Within r2SCAN, RbNa5Be8O11 (space group P-1) is found to have a shear modulus of 40.2 GPa, a Young's modulus of 102 GPa, a Poisson ratio of 0.27, a density of 2.77 g/cm³, a hydrostatic bulk modulus of 66.2 GPa and a universal anisotropy index of 2.2.

Within r2SCAN, orthorhombic ScZrZnIn (space group Pmmm) is found to have a shear modulus of 49.7 GPa, a Young's modulus of 125 GPa, a Poisson ratio of 0.26, a density of 6.45 g/cm³, a hydrostatic bulk modulus of 87.5 GPa and a universal anisotropy index of 1.1.

triclinic C8H12O2 (space group P-1) was studied in r2SCAN+rVV10, where its shear modulus equals 6.1 GPa, its Young's modulus equals 15.5 GPa, its Poisson ratio equals 0.28, its density equals 1.34 g/cm³, its hydrostatic bulk modulus equals 11.5 GPa and its universal anisotropy index equals 3.3.

Within r2SCAN, orthorhombic Hf4Fe3Ir (space group Pmmm) is found to have a shear modulus of 77.7 GPa, a Young's modulus of 203 GPa, a Poisson ratio of 0.30, a density of 13.9 g/cm³, a hydrostatic bulk modulus of 172 GPa and a universal anisotropy index of 0.11.

tetragonal LaAg2SnSi (space group I4mm) was studied in r2SCAN, where its shear modulus equals 45.0 GPa, its Young's modulus equals 114 GPa, its Poisson ratio equals 0.27, its density equals 7.52 g/cm³, its hydrostatic bulk modulus equals 83.6 GPa and its universal anisotropy index equals 0.23.

Within r2SCAN, Sc3CuSe (space group Cmcm) is found to have a shear modulus of 35.3 GPa, a Young's modulus of 92.1 GPa, a Poisson ratio of 0.30, a density of 4.42 g/cm³, a hydrostatic bulk modulus of 77.3 GPa and a universal anisotropy index of 0.98.

SrSe2O5 (space group P-1) was studied in r2SCAN, where its shear modulus equals 19.4 GPa, its Young's modulus equals 48.6 GPa, its Poisson ratio equals 0.25, its density equals 4.21 g/cm³, its hydrostatic bulk modulus equals 31.9 GPa and its universal anisotropy index equals 0.71.

tetragonal Cs5AgO2Se (space group P4/mmm) was studied in r2SCAN+rVV10, where its shear modulus equals 8.4 GPa, its Young's modulus equals 22.5 GPa, its Poisson ratio equals 0.34, its density equals 4.46 g/cm³, its hydrostatic bulk modulus equals 22.6 GPa and its universal anisotropy index equals 1.0.

cubic TaNb6Pt (space group Pm-3) was studied in r2SCAN, where its shear modulus equals 73.2 GPa, its Young's modulus equals 196 GPa, its Poisson ratio equals 0.34, its density equals 10.9 g/cm³, its hydrostatic bulk modulus equals 199 GPa and its universal anisotropy index equals 0.11.

orthorhombic Ba2ScGaO5 (space group Imma) was studied in r2SCAN, where its shear modulus equals 62.5 GPa, its Young's modulus equals 159 GPa, its Poisson ratio equals 0.27, its density equals 5.67 g/cm³, its hydrostatic bulk modulus equals 115 GPa and its universal anisotropy index equals 0.11.

Within r2SCAN, monoclinic TiNb6Mn2 (space group C2/m) is found to have a shear modulus of 47.5 GPa, a Young's modulus of 127 GPa, a Poisson ratio of 0.33, a density of 7.81 g/cm³, a hydrostatic bulk modulus of 125 GPa and a universal anisotropy index of 0.07.

cubic Nd3Au3Bi4 (space group I-43d) was studied in r2SCAN+rVV10, where its shear modulus equals 40.0 GPa, its Young's modulus equals 102 GPa, its Poisson ratio equals 0.28, its density equals 11.6 g/cm³, its hydrostatic bulk modulus equals 78.5 GPa and its universal anisotropy index equals 0.03.

Within r2SCAN, LaAu4ZnAl2 (space group R-3m) is found to have a shear modulus of 35.2 GPa, a Young's modulus of 95.1 GPa, a Poisson ratio of 0.35, a density of 11.3 g/cm³, a hydrostatic bulk modulus of 105 GPa and a universal anisotropy index of 0.99.

tetragonal Y3VPt12 (space group P4/mmm) was studied in r2SCAN, where its shear modulus equals 81.4 GPa, its Young's modulus equals 215 GPa, its Poisson ratio equals 0.32, its density equals 16.6 g/cm³, its hydrostatic bulk modulus equals 198 GPa and its universal anisotropy index equals 0.27.

Within r2SCAN, tetragonal Cu3Ag (space group P4/nmm) is found to have a shear modulus of 27.9 GPa, a Young's modulus of 78.6 GPa, a Poisson ratio of 0.41, a density of 9.58 g/cm³, a hydrostatic bulk modulus of 140 GPa and a universal anisotropy index of 26.

Within r2SCAN, VCrPt6 (space group P4/mmm) is found to have a shear modulus of 108 GPa, a Young's modulus of 283 GPa, a Poisson ratio of 0.31, a density of 17.9 g/cm³, a hydrostatic bulk modulus of 247 GPa and a universal anisotropy index of 0.22.

Within r2SCAN, tetragonal CaPd7As2 (space group I4/mmm) is found to have a shear modulus of 36.1 GPa, a Young's modulus of 99.2 GPa, a Poisson ratio of 0.37, a density of 9.19 g/cm³, a hydrostatic bulk modulus of 130 GPa and a universal anisotropy index of 0.25.

tetragonal PtAg2Zn (space group P4/mmm) was studied in r2SCAN, where its shear modulus equals 47.7 GPa, its Young's modulus equals 129 GPa, its Poisson ratio equals 0.35, its density equals 12.6 g/cm³, its hydrostatic bulk modulus equals 145 GPa and its universal anisotropy index equals 1.0.

tetragonal BaAgGa3 (space group I4mm) was studied in r2SCAN, where its shear modulus equals 28.5 GPa, its Young's modulus equals 72.8 GPa, its Poisson ratio equals 0.28, its density equals 6.57 g/cm³, its hydrostatic bulk modulus equals 54.1 GPa and its universal anisotropy index equals 0.41.

tetragonal ZrCoBC (space group P4/nmm) was studied in r2SCAN, where its shear modulus equals 132 GPa, its Young's modulus equals 336 GPa, its Poisson ratio equals 0.27, its density equals 6.81 g/cm³, its hydrostatic bulk modulus equals 243 GPa and its universal anisotropy index equals 0.20.

C24H20Mn3N10O10 (space group P-1) was studied in r2SCAN+rVV10, where its shear modulus equals 7.9 GPa, its Young's modulus equals 20.9 GPa, its Poisson ratio equals 0.33, its density equals 1.89 g/cm³, its hydrostatic bulk modulus equals 17.9 GPa and its universal anisotropy index equals 5.4.

Within r2SCAN+rVV10, orthorhombic Cd2ZnTe2Se (space group Cmc21) is found to have a shear modulus of 16.8 GPa, a Young's modulus of 45.4 GPa, a Poisson ratio of 0.35, a density of 5.74 g/cm³, a hydrostatic bulk modulus of 49.3 GPa and a universal anisotropy index of 0.28.

TiNbV (space group P4/nmm) was studied in r2SCAN, where its shear modulus equals 35.2 GPa, its Young's modulus equals 96.8 GPa, its Poisson ratio equals 0.37, its density equals 6.39 g/cm³, its hydrostatic bulk modulus equals 127 GPa and its universal anisotropy index equals 1.3. When TiNbV (alloy, Im-3m) is measured, the shear modulus is 35.8 GPa (Hill average of constants from in-situ neutron diffraction), the Young's modulus is 97.4 GPa (Hill average of constants from in-situ neutron diffraction) and the Poisson's ratio is 0.36 (Hill average of constants from in-situ neutron diffraction).

Ba2RhPtIn4 (space group Amm2) was studied in r2SCAN, where its shear modulus equals 24.7 GPa, its Young's modulus equals 63.4 GPa, its Poisson ratio equals 0.28, its density equals 8.06 g/cm³, its hydrostatic bulk modulus equals 42.7 GPa and its universal anisotropy index equals 1.2.